Simulation summary

Hg₂ZnMg₃S₄Se₂ (P1) by PET-OMAD-S (machine-learned potential) => cell volume per atom 23.8 A^3/atom
Ga₄Rh₂Mn (P4/mmm) by optB88-vdW (remark: doubtful: it includes the strain energy of another functional's geometry) => E_f -0.36 eV/atom
AlCuNi (Imma), at a pressure of 4.5 GPa by HSE => cell volume per atom 12.1 A^3/atom
PtSSe (R3m), R3m chemical order, 12% hetero-pairs by PET-OMat-S (machine-learned potential) (remark: doubtful: it includes the strain energy of another functional's geometry) => E_f -0.36 eV/atom
VAlCl₄I₂ (C2/m) by rVV10 (remark: without LO-TO splitting) => highest Γ-point phonon frequency 387 cm-1
Mn₂YGeSi (I4mm) by GGA-PBEsol => lattice parameter along the a axis 3.865 Å, c 10.44 Å, mass density 6.381 g/cm^3, mean nearest-neighbour distance 2.475 Å
CaGe2O5 (P-1) by MACE-MPA-0 (machine-learned potential) (remark: doubtful) => cell volume per atom 11.9 A^3/atom; vs measured: volume 11.35 Å³/atom (diffraction)
TiSe₃ (titanium triselenide) (Cmcm), (010)-plane biaxial strain: +1.2% by GFN1-xTB (tight binding) => cell volume per atom 18.9 A^3/atom
Y2MnS4 (Cmc21), spins ferromagnetic by GGA-PBEsol => N(E) within ~0.4 eV of E_F 0.225 states/eV per atom, spin polarisation of the electronic states near the Fermi level 80.03 %, maximum atom-resolved spin moment 4.108 μ_B
MgCaRb₂Sb₂ (I4mm) by PET-MAD-S 1.6 (machine-learned potential) => polycrystalline transverse sound velocity 1.881 km/s, Debye temperature from elastic wave velocities 185.9 K
C₁₈H₁₂N₂O₂ (C2), at a pressure of 2 GPa by GLLB-SC => theoretical minimum direct band gap 3.928 eV
GaInP₂ (P3m1), (0001)-plane biaxial strain: +1.5% by HSE => cell volume per atom 23.4 A^3/atom
Pb₂SrTe₃ (Immm), at the lattice parameters of SrSn₂Te₃ by GW (G0W0 from HSE06) => theoretical band gap 1.60 eV
NiCo₃ (I4/mmm), +2% axial strain in the [110] direction by GGA-PBEsol => net magnetization 1.40 Bohr magnetons per atom
Kr (Fm-3m), +3% biaxial strain in the (111) plane, other dimensions held by DFT-LDA => theoretical minimum direct band gap 6.775 eV; vs measured: unstrained Kr (solid, Fm-3m): band gap 11.61 eV
Ni₂Rh₅ (I4/mmm), at a pressure of 6 GPa by v2-sregTM => N(E) within ~0.2 eV of E_F 1.423 states/eV per atom, spin polarisation of the electronic states near the Fermi level -11.83 %, maximum atom-resolved spin moment 0.460 μ_B